First-principles data

K₃CuCr₂O₈ (potassium copper chromium oxide) (P-3m1) was studied in PBEsol, where its heat of formation equals -1.85 eV/atom.
Within LDA, alpha-silicon nitride ((0001)-plane biaxial strain: +1.6%) is found to have an electron band mass of 0.72 m_e. Experiment gives Si3N4 (amorphous) an electron mass of 0.5 m_e (film, approximate value).
wurtzite ZnS (P63mc) was studied in SCAN, where its theoretical VBM–CBM gap equals 2.57 eV. In the lab, ZnS (P63mc) shows a band gap of 3.91 eV (2H, 2 K, gap at Gamma).
Within MACE-MPA-0 (machine-learned potential), hafnium silicate (HfSiO₄) (P-4m2) is found to have an average volume per atom of 10.7 Å³ per atom. As measured, HfSiO4 (I41/amd) has a volume of 10.73 Å³/atom (diffraction).